Computed values

formula	symmetry	system	theory	remark	result	experimental value
orthorhombic PtPd2Ni5	Pmm2, No. 25	neutral platinum-site vacancy (V_Pt), relative to the pure elements, supercell of 32 atoms	r²SCAN+rVV10	doubtful: it includes the strain energy of another functional's geometry	defect formation enthalpy ΔHf 2.06 eV	-
Cs2BaSrTe2F2	P4mm	-	HSE06 hybrid DFT	-	heat of formation -2.19 eV atom⁻¹	-
monoclinic Cs2BaI4	C2/m, No. 12	(010) surface, 7.6 Å thin film	DFT (PBEsol)	-	calculated direct gap Eg,dir 3.013 eV	-
tetragonal Zr8Pt2In3Ga3	I4/mmm, No. 139	-	DFT (PBEsol)	-	volume per atom 19.2 Å3/atom	-
hexagonal Zr3Ti3Ge2Si	P-62m, No. 189	-	r2SCAN meta-GGA	-	heat of formation -0.86 eV atom⁻¹	-
monoclinic CsCu2Cl2I	P2_1/m, No. 11	(100) surface, 14.1 Å thin film	r²SCAN+SOC	doubtful: it includes the strain energy of another functional's geometry	surface energy γ 0.14 J/m²	-
Li2O	Fm-3m	Sn substituting for Li, 6.25% Sn	HSE06 hybrid DFT	-	calculated maximum gap around the Fermi energy 1.154 eV; calculated ε(lowest unoccupied) − ε(highest occupied) 1.035 eV; total magnetic moment per cell 0.999 Bohr magnetons; largest local magnetic moment (spin contribution) 0.341 Bohr magnetons	undoped Li2O (Fm-3m): band gap = 8.0 eV
tetragonal Sr6NbO8	I4/mmm, No. 139	chlorine substitutional on oxygen (Cl_O) (6-fold site), 1/16 substitution	SevenNet-l3i5 (machine-learned potential)	-	substitution energy 3.89 eV	-